| Formula | Space group | Theory | Remark | Magnetic moment [μB/atom] | experiment |
|---|---|---|---|---|---|
| Li$_{5}$TlS$_{4}$ | P$\bar{3}$m1 | DFT (PBEsol) | - | 0.00 | - |
| KCuI4 | Cmcm | r2SCAN+rVV10 | - | 0.00 | - |
| NpGa$_{6}$ | P4bm | r2SCAN meta-GGA | - | 0.00 | - |
| Ni$_{4}$GeSi | Pmc2$_{1}$ | r2SCAN meta-GGA | - | 0.00 | - |
| LiCuAu$_{2}$ | P4/mmm | r2SCAN meta-GGA | - | 0.00 | - |
| Sr$_{3}$AsCl$_{3}$ | Pm$\bar{3}$m | DFT (PBE) | - | 0.00 | - |
| NaNdTe$_{2}$ | Fd$\bar{3}$m | DFT (PBE) | 4f moments left out | 0.00 | - |
| CdGa$_{2}$S$_{4}$ | P$\bar{4}$2m | HSEsol | - | 0.00 | - |
| Mg$_{5}$Ni$_{3}$Sb | P1 | r2SCAN meta-GGA | - | 0.00 | - |
| Pd$_{3}$As | I$\bar{4}$ | DFT (PBE) | - | 0.00 | - |
| GeSb$_{3}$AsTe$_{4}$ | Cm | r2SCAN+D4 | - | 0.00 | - |
| GdO(OH) | R$\bar{3}$m | r2SCAN+rVV10 | - | 0.00 | - |
| LuMgV$_{2}$O$_{6}$ | Pc | r2SCAN+U | - | 0.00 | - |
| LiCrS2 | R3m | r2SCAN+rVV10 | - | 0.00 | - |
| Y2NiMnO6 | P21/c | r2SCAN meta-GGA | - | 0.50 | saturation moment per atom = 0.485 μB (polycrystal, magnetisation at 5 K and 5 T) |
| TlAgHg2S4 | I-4 | r2SCAN+rVV10 | - | 0.00 | - |